First-principles data

| Crystal | Symmetry | Case | experiment | Method | Remark | Result |
|---|---|---|---|---|---|---|
| TiSnSSe3 | Cm | +1% biaxial strain in the (100) plane | - | r2SCAN-L | - | density of states within about 0.2 eV of the Fermi level 0.289 states/eV per atom |
| Al6CuNi3 | P3m1 | sheared by +1.5% between the [1-100] and [0001] axes | - | EAM (force field) | - | energy relative to the unstrained cell 0.208 meV/atom; shear stress 0.280 GPa |
| Co6FeGa3 | P2_1/m | uniaxially strained by +1.5% along [100] | - | r²SCAN | - | volume 12 Å³/atom |
| C18H10Cl2N2O4 | P2_1/c | - | volume = 10.73 Å³/atom (300 K, diffraction) | r2SCAN+rVV10 | - | volume 10 Å³/atom |
| Fe4MnNiPd4 | P4mm | - | - | MS1 | - | computed band gap 0.0 eV |
| PbHg2SeTe2 | P3m1 | at 2 GPa | - | TPSSh | - | computed band gap 0.0 eV |
| Co2Pt5Sn | I4/mmm | - | - | GGA-PBEsol | - | formation energy -0.2 eV/atom |
| Ag2Si2U | I4/mmm | - | - | HSE | - | density of states within about 0.2 eV of the Fermi level 0.244 states/eV per atom; spin polarisation near the Fermi level 26.06 %; largest spin moment on one atom 2.656 μB |
| tetrafluoroethene (C2F4) | P2_1/c | pressure: 2 GPa | - | r2SCAN+D3(BJ) | - | volume 11 Å³/atom |
| AgCuTi | P6/mmm | - | - | GGA-PBEsol | - | computed band gap 0.0 eV |
| As2CaGeO8 | C2/m | - | - | AM05 | doubtful | hole mass (harmonic mean over directions) 1.964 m_e |
| GeNbSi2W2 | Amm2 | - | - | RPA@r2SCAN | - | formation energy 0.1 eV/atom |
| O6PbTeW | P3 | - | - | WC | - | hole mass (harmonic mean over directions) 1.192 m_e |
| Ca3O14Sc3Si2Ta | P321 | - | - | HSE | - | density 3.947 g/cm³; mean distance to the nearest neighbour 1.880 Å; lattice constant a 8.189 Å; lattice constant c 5.189 Å; mean distance from the Sc site to its 4 nearest neighbours 2.016 Å |
| MnMoFe2As4 | Pm | - | - | r²SCAN | - | formation energy -0.2 eV/atom |
| C2Sc2Ta | C2/c | ε_biax = -3% in the (001) plane | - | r2SCAN-L | - | density of states within about 0.2 eV of the Fermi level 0.349 states/eV per atom |